Simulation summary

| formula | space group | system | experimental value | functional | remark | result |
|---|---|---|---|---|---|---|
| trigonal Nb3Se2Te4 | P3m1 | at 2 GPa | - | rev-vdW-DF2 | - | electronic density of states near the Fermi level (within about 0.2 eV) 1.009 states/eV per atom |
| FeCu2Ga4 | I4/mmm | -3% biaxial strain in the (100) plane, other dimensions held | - | DFT-PBEsol | - | lowest zone-centre optic mode frequency (negative when imaginary) 69.41 cm^-1 |
| hexagonal Ca3Mg3Zn2 | P-62m | - | - | EV93 | - | calculated energy gap 0.00 eV |
| tetragonal Pt5Cd | P4/mmm | - | - | DFT-HSE06 | - | electronic density of states near the Fermi level (within about 0.2 eV) 0.779 states/eV per atom |
| MoPt3 | I4/mmm | - | - | DFT-r2SCAN | - | electrical resistivity at 300 K 14.3 μΩ-cm |
| tetragonal PtAu2Zn3 | P4/mmm | - | - | DFT-HSE06 | - | atomic volume 15.4 Å³ per atom |
| rhombohedral Y2N | R-3m | - | - | PBEsol+U | - | atomic volume 20.3 Å³ per atom |
| rocksalt magnesium selenide | Fm-3m | - | a = 5.463 Å (powder, X-ray diffraction), density 4.21 g/cm³ (rock salt) | DFT-r2SCAN | - | unit-cell edge length a 5.464 Å; crystal density 4.206 g/cm^3; mean nearest-neighbor separation 2.732 Å; average distance d_avg from Se to the 6 nearest atoms 2.732 Å |
| cubic Au4Pb4Bi3Sb | P-43m | - | - | DFT-HSE06 | - | bulk modulus 64 GPa |
| rhombohedral Ni2Ru3 | R-3m | on the lattice of Ni2Cu3 | - | DFT-r2SCAN | without LO-TO splitting | maximum zone-center phonon frequency (no LO-TO splitting) 329 cm^-1 |
| triclinic IBr3 | P-1 | at 3 GPa | - | HSE06+D3 | without LO-TO splitting | maximum zone-center phonon frequency (no LO-TO splitting) 247 cm^-1 |
| tetragonal Hf4RhIn | P4/mmm | +2.4% biaxial strain in the (001) plane | - | PET-OMAD-S (machine-learned potential) | - | atomic volume 20.2 Å³ per atom |
| trigonal LiSrZnF6 | P312 | +1.5% biaxial strain in the (0001) plane, other dimensions held | - | MACE-MPA-0 (machine-learned potential) | - | E(ε) − E(0) 1.922 meV per atom; ⟨σ∥⟩ (tension positive) 1.408 GPa |
| trigonal ordered MoS0.5Te1.5 | P-3m1 | - | - | rVV10 | - | ΔEf -0.32 eV/atom |
| tetragonal ordered Cd0.8Zn0.2Se | I-4m2 | - | - | N12 | - | ΔEf -0.55 eV/atom |
| rhombohedral RuTi | R-3m | - | - | DFT-r2SCAN | - | bulk modulus 231 GPa |
| orthorhombic Zr3VCN | Imm2 | - | - | DFT-PBEsol | - | bulk modulus 170 GPa |
| tetragonal yttrium vanadate | P4/nbm | - | YVO4 (I41/amd): volume 13.28 Å³/atom (diffraction) | PET-OMat-S (machine-learned potential) | - | atomic volume 12.1 Å³ per atom |
| orthorhombic TiTa2Ru | Immm | - | - | HSE12s | - | electronic density of states near the Fermi level (within about 0.2 eV) 0.414 states/eV per atom; Fermi-surface average of vF 6.306 10⁵ m/s |
| trigonal Co5IrNi3 | P31m | - | - | PET-OMat-S (machine-learned potential) | without LO-TO splitting | maximum zone-center phonon frequency (no LO-TO splitting) 265 cm^-1 |
| Ti2Te3 | R-3m | - | - | r2SCAN+rVV10 | without LO-TO splitting | maximum zone-center phonon frequency (no LO-TO splitting) 253 cm^-1 |
| tetragonal Co2WSi3 | P-4m2 | - | - | DFT-r2SCAN | - | calculated energy gap 0.28 eV |
| rhombohedral YTiP2 | R-3m | - | - | DFT-r2SCAN | - | crystal density 4.393 g/cm^3; mean nearest-neighbor separation 2.608 Å; unit-cell edge length a 3.750 Å; lattice parameter c 18.51 Å; mean bond length between the Ti site and its 6 nearest neighbours 2.553 Å |
| SrFe2O6 | P-31m | - | - | DFT-PBEsol | not the ground state | ΔEf -1.65 eV/atom |